Calculated properties

## CaZnGa2Al (No. 119), under biaxial strain of +3% in the (001) plane
HISS results
lowest zone-centre optic mode frequency (negative when imaginary): 81.61 cm⁻¹

## Au2PdSn (No. 160), cell parameters taken from Au2CuSn
HSE03 results
calculated band-gap energy: 0.00 eV

## lanthanum oxyselenide (No. 139), under biaxial strain of +1% in the (001) plane
PET-OMat-S (machine-learned potential) results
volume per atom: 21.1 Å³/atom
lab value: unstrained La2O2Se (P-3m1): volume = 20.44 Å³/atom (diffraction)

## BaSrICl3 (No. 160)
PBEsol results
remark: doubtful: the cell and its end members may not have kept one structure
enthalpy of mixing ΔH_mix from the R-3m end members BaSrCl4 and BaSrI4: 17.25 meV/atom

## SrMgCu2Zn2 (No. 164)
r2SCAN results
(ρλ)_c: 27.34 10⁻¹⁶ Ω m²

## CaLaBiTe (R3m)
PET-OMAD-S (machine-learned potential) results
remark: without LO-TO splitting
ω_max(Γ): 156 cm⁻¹

## Ge3Sn2C3 (No. 42)
MACE-MPA-0 (machine-learned potential) results
remark: without LO-TO splitting
ω_max(Γ): 488 cm⁻¹

## Rb4HClBr2 (No. 10), -3% axial strain in the [001] direction
LDA results
remark: without LO-TO splitting
ω_max(Γ): 409 cm⁻¹

## Zr4CN3 (No. 166), +3% [0001]/[1-100] shear strain
PET-MAD-S 1.6 (machine-learned potential) results
E_strained − E_unstrained: 5.802 meV/atom
shearing stress: 4.965 GPa

## VSnO4 (No. 109)
PBEsol+DMFT results
max. long-lived d moment (PM state): 1.000 μ_B
maximum equal-time d-shell moment: 1.529 μ_B

## Sc2NiAg (No. 123)
SevenNet-0 (machine-learned potential) results
remark: without LO-TO splitting
ω_max(Γ): 232 cm⁻¹

## CuCdInS3 (No. 8)
r2SCAN results
volume per atom: 22.6 Å³/atom

## HfV2TaC4 (Pmm2), on the lattice of TiV2TaC4
HSE06 results
electronic density of states near the Fermi level (within about 0.2 eV): 0.263 states/eV per atom

## Sr2ScAg3 (P4/mmm)
PBEsol results
volume per atom: 24.8 Å³/atom

## L12 CrNi3, +1% axial strain in the [001] direction
MS-PBEl results
magnetic moment: 0.55 Bohr magnetons per atom

## LuScTe2BrCl (No. 25), under biaxial strain of +1.5% in the (001) plane
r²SCAN+rVV10 results
E_strained − E_unstrained: 4.544 meV/atom
direction-averaged in-plane stress σ_ip (positive for tension): 1.467 GPa